Simulation summary

C14H8ClNO2 in P212121, orthorhombic, at 3 GPa
functional: r2SCAN+D3(BJ)
lowest zone-centre optic mode frequency (negative when imaginary): 31.73 1/cm

CoPt2Al5 in I4/mmm
functional: GGA-PBEsol
formation enthalpy: -0.57 eV atom⁻¹

InNiCoSb in Pmma, orthorhombic
functional: r²SCAN
electronic density of states near the Fermi level (within about 0.2 eV): 0.545 states/eV per atom
electron spin polarization in an energy window around E_F: -24.65 %
maximum local spin moment: 1.164 Bohr magnetons

Al6Ge5 in R-3c, rhombohedral
functional: LMBJ
calculated band gap: 0.68 eV

In2TlKCl4 in P2/m, monoclinic
functional: PET-OMat-S (machine-learned potential)
mean atomic volume: 33.8 Å3/atom

Cu3GeO4 in I-42m, tetragonal
functional: TM
net magnetization: 0.13 μB per atom

CdAg3KC6N6 in P312, trigonal, biaxially strained by +0.5% in the (0001) plane
functional: MS1
m_h* (harmonic average over directions): 1.108 mₑ
energy relative to the unstrained structure: -0.103 meV per atom
mean in-plane normal stress in the tension-positive convention: 0.075 GPa

Hf3ZrSb2As2 in P-3m1, P-3m1 order with 5% unlike pairs
functional: GGA-PBEsol
formation enthalpy: -0.90 eV atom⁻¹

ordered Hf1.5Ti1.5Ru2Ir in P4/mmm, tetragonal
functional: HSEsol
mean atomic volume: 15.4 Å3/atom

chalcopyrite AlAgSe2
functional: evGW@r2SCAN
calculated smallest direct gap: 2.652 eV
experiment: band gap = 2.5 eV

Cr2MoCu12 in I4/m
functional: PET-OMat-S (machine-learned potential)
G_H: 46.95 GPa
isotropic Young's modulus in the Voigt–Reuss–Hill (VRH) scheme: 126.0 GPa
single-crystal elastic constant C11: 176.7 GPa
single-crystal elastic constant C12: 96.14 GPa
single-crystal elastic constant C13: 124.0 GPa
single-crystal elastic constant C33: 155.7 GPa

Ni7V in Fm-3m, cubic
functional: r²SCAN
remark: doubtful
mean atomic volume: 10.7 Å3/atom